Calculated properties

Formula, Symmetry, expt., Functional, Result
hexagonal osmium boride Os2B3, P63/mmc, "a = 2.915, c = 12.921 Å (neutron powder diffraction)", r²SCAN, a-axis lattice constant 2.928 Å; c-axis lattice parameter 12.88 Å
LaGaOS2, Pbcm, -, r²SCAN, a-axis lattice constant 5.790 Å; b-axis lattice constant 11.51 Å; c-axis lattice parameter 5.574 Å